Calculated properties

DFT (PBEsol) predicts that ordered Zn<sub>0.5</sub>Cd<sub>0.5</sub>Ga<sub>0.5</sub>In<sub>1.5</sub>O<sub>4</sub> in R3m, No. 160 has a Voigt–Reuss–Hill shear modulus of 53.38 GPa, a Hill-averaged Young's modulus of 143.1 GPa, a C<sub>11</sub> of 231.9 GPa, a C<sub>12</sub> of 119.0 GPa and a C<sub>13</sub> of 101.6 GPa.

PET-MAD-S 1.6+D3(BJ) (machine-learned potential) gives Cd<sub>4</sub>Zn<sub>2</sub>S<sub>5</sub>Te in P3m1, No. 156 a Voigt–Reuss–Hill shear modulus of 18.12 GPa, a Hill-averaged Young's modulus of 49.44 GPa, a C<sub>11</sub> of 88.70 GPa, a C<sub>12</sub> of 46.58 GPa, a C<sub>13</sub> of 43.28 GPa and a C<sub>33</sub> of 103.1 GPa.

MACE-MPA-0 (machine-learned potential) predicts that ScSn<sub>3</sub>As<sub>4</sub> in Pm-3m, No. 221 has a Voigt–Reuss–Hill shear modulus of 34.69 GPa, a Hill-averaged Young's modulus of 89.81 GPa, a C<sub>11</sub> of 160.7 GPa, a C<sub>12</sub> of 28.82 GPa and a C<sub>44</sub> of 21.90 GPa.

SevenNet-l3i5 (machine-learned potential) predicts that Pb<sub>2</sub>TiSnO<sub>6</sub> in P4/mmm, No. 123 has a Voigt–Reuss–Hill shear modulus of 78.85 GPa, a Hill-averaged Young's modulus of 201.9 GPa, a C<sub>11</sub> of 261.6 GPa, a C<sub>12</sub> of 93.13 GPa, a C<sub>13</sub> of 98.62 GPa and a C<sub>33</sub> of 274.6 GPa.

DFT (PBE) predicts that MgSnSi<sub>2</sub>O<sub>7</sub> in C2, No. 5 has a Voigt–Reuss–Hill shear modulus of 67.34 GPa and a Hill-averaged Young's modulus of 175.3 GPa.

MACE-MPA-0 (machine-learned potential) gives HfTa<sub>2</sub>O<sub>6</sub> in P-3m1, No. 164 (remark: doubtful: it relaxed to a cell whose proportions differ from the given one's by over 8%) a Voigt–Reuss–Hill shear modulus of 75.15 GPa, a Hill-averaged Young's modulus of 207.7 GPa, a C<sub>11</sub> of 388.1 GPa, a C<sub>12</sub> of 218.6 GPa, a C<sub>13</sub> of 270.6 GPa and a C<sub>33</sub> of 342.2 GPa.

PET-OMat-S (machine-learned potential) gives PtAg<sub>3</sub> in Pm-3m, No. 221 a Voigt–Reuss–Hill shear modulus of 35.87 GPa, a Hill-averaged Young's modulus of 97.97 GPa, a C<sub>11</sub> of 148.0 GPa, a C<sub>12</sub> of 108.3 GPa, a C<sub>44</sub> of 53.24 GPa and a Hill-averaged Poisson ratio of 0.366.

PET-OMat-S (machine-learned potential) predicts that TiNbS<sub>4</sub> in P2<sub>1</sub>/c, No. 14 has a Voigt–Reuss–Hill shear modulus of 48.00 GPa, a Hill-averaged Young's modulus of 116.6 GPa, a total energy with respect to the R-3m structure of -261.1 meV/atom, a Hill-averaged Poisson ratio of 0.214, a longitudinal sound velocity v<sub>l</sub> (polycrystalline) of 5.904 km s⁻¹ and a transverse sound velocity v<sub>t</sub> of the polycrystalline aggregate of 3.561 km s⁻¹.

MACE-MPA-0 (machine-learned potential) gives Ni<sub>3</sub>Zn in Pm-3m, No. 221 (on the lattice of Ni3Si) a Voigt–Reuss–Hill shear modulus of 84.75 GPa, a Hill-averaged Young's modulus of 226.8 GPa, a C<sub>11</sub> of 289.0 GPa, a C<sub>12</sub> of 206.0 GPa, a C<sub>44</sub> of 136.2 GPa and a Hill-averaged Poisson ratio of 0.338.

MACE-MPA-0 (machine-learned potential) predicts that ordered Ga<sub>1.5</sub>Al<sub>1.5</sub>NAs<sub>2</sub> in P3m1, No. 156 has a Voigt–Reuss–Hill shear modulus of 27.25 GPa, a Hill-averaged Young's modulus of 72.97 GPa, a C<sub>11</sub> of 97.91 GPa, a C<sub>12</sub> of 57.81 GPa, a C<sub>13</sub> of 57.57 GPa and a C<sub>33</sub> of 149.3 GPa.

PET-OMat-S (machine-learned potential) predicts that B2 MnZn in Pm-3m has a Voigt–Reuss–Hill shear modulus of 30.45 GPa, a Hill-averaged Young's modulus of 81.63 GPa and a Hill-averaged Poisson ratio of 0.341.

MACE-MPA-0+D3(BJ) (machine-learned potential) gives Al2SbP in R3m a Voigt–Reuss–Hill shear modulus of 29.83 GPa, a Hill-averaged Young's modulus of 79.18 GPa, a C<sub>11</sub> of 121.1 GPa, a C<sub>12</sub> of 53.91 GPa, a C<sub>13</sub> of 49.94 GPa and a C<sub>33</sub> of 138.2 GPa.

SevenNet-0 (machine-learned potential) predicts that IrNiGeSi in Pm, No. 6 (remark: doubtful: it relaxed to a cell whose proportions differ from the given one's by over 8%) has a Voigt–Reuss–Hill shear modulus of 38.89 GPa, a Hill-averaged Young's modulus of 108.5 GPa, a Hill-averaged Poisson ratio of 0.396, a longitudinal sound velocity v<sub>l</sub> (polycrystalline) of 4.646 km s⁻¹, a transverse sound velocity v<sub>t</sub> of the polycrystalline aggregate of 1.931 km s⁻¹ and a Debye temperature derived from elastic moduli of 269.9 K.

DFT-LDA predicts that zinc-blende GaN in F-43m has a Voigt–Reuss–Hill shear modulus of 104.9 GPa, a Hill-averaged Young's modulus of 270.6 GPa, a C<sub>11</sub> of 294.2 GPa, a C<sub>12</sub> of 173.8 GPa, a C<sub>44</sub> of 152.2 GPa and a Hill-averaged Poisson ratio of 0.289. In the lab, it shows a C11 of 285 GPa (4.7 K, picosecond acoustics). In the lab, GaN (F-43m) shows a Young's modulus of 293 GPa (film, Berkovich nanoindentation), a C12 of 149 GPa (film, 515 nm, 295 K, surface Brillouin scattering) and a C44 of 157.7 GPa (film, 515 nm, 295 K, surface Brillouin scattering). In the lab, GaN (P63mc) shows a shear modulus of 123 GPa (isotropic average of measured elastic constants) and a Poisson's ratio of 0.18 (single crystal, 298 K).

PET-MAD-S 1.6 (machine-learned potential) gives TlInN<sub>2</sub> in P3m1, No. 156 a Voigt–Reuss–Hill shear modulus of 43.56 GPa, a Hill-averaged Young's modulus of 116.3 GPa, a C<sub>11</sub> of 183.0 GPa, a C<sub>12</sub> of 95.75 GPa, a C<sub>13</sub> of 76.76 GPa and a C<sub>33</sub> of 192.1 GPa.

PET-OMat-S (machine-learned potential) gives Al<sub>2</sub>InN<sub>3</sub> in P-3m1, No. 164 a Voigt–Reuss–Hill shear modulus of 129.9 GPa, a Hill-averaged Young's modulus of 320.4 GPa, a C<sub>11</sub> of 407.3 GPa, a C<sub>12</sub> of 140.7 GPa, a C<sub>13</sub> of 57.75 GPa and a C<sub>33</sub> of 471.8 GPa.

PET-OMAD-S (machine-learned potential) predicts that ordered Hf<sub>0.5</sub>Zr<sub>0.5</sub>Si<sub>0.5</sub>Ge<sub>0.5</sub> in Pm, No. 6 has a Voigt–Reuss–Hill shear modulus of 72.17 GPa, a Hill-averaged Young's modulus of 183.0 GPa, a frequency of the highest optical mode at Γ in the computed cell of 383.3 cm-1, a Hill-averaged Poisson ratio of 0.268, a longitudinal sound velocity v<sub>l</sub> (polycrystalline) of 5.098 km s⁻¹ and a transverse sound velocity v<sub>t</sub> of the polycrystalline aggregate of 2.870 km s⁻¹.

MACE-MPA-0 (machine-learned potential) gives Zr4AlC3 in P63/mmc a Voigt–Reuss–Hill shear modulus of 125.6 GPa, a Hill-averaged Young's modulus of 308.3 GPa, a C<sub>11</sub> of 361.2 GPa, a C<sub>12</sub> of 108.2 GPa, a C<sub>13</sub> of 103.1 GPa and a C<sub>33</sub> of 344.2 GPa.

PET-MAD-S 1.6 (machine-learned potential) gives Zr<sub>4</sub>C<sub>3</sub>N in Pm-3m, No. 221 a Voigt–Reuss–Hill shear modulus of 161.6 GPa, a Hill-averaged Young's modulus of 386.9 GPa, a C<sub>11</sub> of 471.4 GPa, a C<sub>12</sub> of 83.50 GPa, a C<sub>44</sub> of 143.1 GPa and a Hill-averaged Poisson ratio of 0.197.

PET-MAD-S 1.6 (machine-learned potential) gives Ti<sub>3</sub>Ge<sub>2</sub>Si in P6<sub>3</sub>/mmc, No. 194 a Voigt–Reuss–Hill shear modulus of 47.34 GPa, a Hill-averaged Young's modulus of 124.5 GPa, a C<sub>11</sub> of 141.3 GPa, a C<sub>12</sub> of 84.71 GPa, a C<sub>13</sub> of 102.5 GPa and a C<sub>33</sub> of 152.9 GPa.

PET-OMat-S (machine-learned potential) predicts that TlGa2As3 in I-4m2 has a Voigt–Reuss–Hill shear modulus of 27.75 GPa, a Hill-averaged Young's modulus of 70.96 GPa, a C<sub>11</sub> of 94.69 GPa, a C<sub>12</sub> of 23.98 GPa, a C<sub>13</sub> of 41.17 GPa and a C<sub>33</sub> of 78.54 GPa.

PET-OMAD-S (machine-learned potential) predicts that ordered Zr<sub>0.5</sub>Ti<sub>0.5</sub>Ge in P-6m2, No. 187 has a Voigt–Reuss–Hill shear modulus of 59.61 GPa, a Hill-averaged Young's modulus of 153.2 GPa, a C<sub>11</sub> of 171.4 GPa, a C<sub>12</sub> of 92.19 GPa, a C<sub>13</sub> of 90.15 GPa and a C<sub>33</sub> of 180.9 GPa.

PET-OMat-S+D3(BJ) (machine-learned potential) gives Lu<sub>2</sub>HgS<sub>4</sub> in Fd-3m, No. 227 a Voigt–Reuss–Hill shear modulus of 25.15 GPa, a Hill-averaged Young's modulus of 67.47 GPa, a C<sub>11</sub> of 88.56 GPa, a C<sub>12</sub> of 61.87 GPa, a C<sub>44</sub> of 38.40 GPa and a Hill-averaged Poisson ratio of 0.341.

PET-MAD-S 1.6 (machine-learned potential) gives YF<sub>3</sub> (yttrium(III) fluoride) in Pm-3m, No. 221 a Voigt–Reuss–Hill shear modulus of 29.32 GPa, a Hill-averaged Young's modulus of 78.45 GPa, a C<sub>11</sub> of 209.2 GPa, a C<sub>12</sub> of 16.34 GPa, a C<sub>44</sub> of 9.27 GPa and a Hill-averaged Poisson ratio of 0.338.

MACE-MPA-0 (machine-learned potential) predicts that RbCeOSe in Pmm2 has a Voigt–Reuss–Hill shear modulus of 10.68 GPa, a Hill-averaged Young's modulus of 27.30 GPa, a Hill-averaged Poisson ratio of 0.278, a longitudinal sound velocity v<sub>l</sub> (polycrystalline) of 2.954 km s⁻¹, a transverse sound velocity v<sub>t</sub> of the polycrystalline aggregate of 1.639 km s⁻¹ and a Debye temperature derived from elastic moduli of 168.7 K.

PET-OMat-S (machine-learned potential) gives Ta<sub>2</sub>Nb<sub>2</sub>MoC<sub>5</sub> in Imm2, No. 44 a Voigt–Reuss–Hill shear modulus of 168.6 GPa and a Hill-averaged Young's modulus of 426.2 GPa.

DFT (PBE) predicts that Pb2HfTiO6 in Fm-3m (remark: doubtful) has a Voigt–Reuss–Hill shear modulus of 28.24 GPa, a Hill-averaged Young's modulus of 80.26 GPa, a C<sub>44</sub> of 8.15 GPa and a Hill-averaged Poisson ratio of 0.421.

MACE-MPA-0 (machine-learned potential) predicts that Y<sub>2</sub>InSn<sub>5</sub> in I4/mmm, No. 139 has a Voigt–Reuss–Hill shear modulus of 19.82 GPa, a Hill-averaged Young's modulus of 53.26 GPa, a C<sub>11</sub> of 91.89 GPa, a C<sub>12</sub> of 30.32 GPa, a C<sub>13</sub> of 48.30 GPa and a C<sub>33</sub> of 74.25 GPa.

PET-OMat-S (machine-learned potential) gives Pt<sub>6</sub>Si<sub>2</sub>Ge in P-6, No. 174 a Voigt–Reuss–Hill shear modulus of 38.39 GPa, a Hill-averaged Young's modulus of 108.0 GPa, a C<sub>11</sub> of 251.4 GPa, a C<sub>12</sub> of 208.2 GPa, a C<sub>13</sub> of 156.6 GPa and a C<sub>33</sub> of 216.8 GPa.

r2SCAN meta-GGA gives Al<sub>2</sub>GaN<sub>3</sub> in P3m1, No. 156 a Voigt–Reuss–Hill shear modulus of 125.7 GPa, a Hill-averaged Young's modulus of 313.4 GPa, a C<sub>11</sub> of 392.7 GPa, a C<sub>12</sub> of 136.7 GPa and a C<sub>13</sub> of 100.8 GPa.

PET-MAD-S 1.6 (machine-learned potential) gives NaCl-type indium monophosphide a Voigt–Reuss–Hill shear modulus of 49.91 GPa, a Hill-averaged Young's modulus of 123.5 GPa, a C<sub>11</sub> of 158.1 GPa, a C<sub>12</sub> of 38.45 GPa, a C<sub>44</sub> of 44.20 GPa and a Hill-averaged Poisson ratio of 0.237. When InP (F-43m) is measured, the shear modulus is 33 GPa, the Young's modulus is 89 GPa and the Poisson's ratio is 0.36.

PET-OMAD-S (machine-learned potential) predicts that wurtzite InN in P63mc has a Voigt–Reuss–Hill shear modulus of 49.13 GPa, a Hill-averaged Young's modulus of 130.8 GPa, a C<sub>11</sub> of 199.4 GPa, a C<sub>12</sub> of 102.0 GPa, a C<sub>13</sub> of 86.89 GPa and a C<sub>33</sub> of 213.5 GPa. Experimentally, it has a C12 of 104 GPa (298 K). Experimentally, InN (P63mc) has a C11 of 225 GPa (film, grazing-incidence inelastic x-ray scattering), a C13 of 108 GPa (film, grazing-incidence inelastic x-ray scattering) and a C33 of 265 GPa (film, grazing-incidence inelastic x-ray scattering).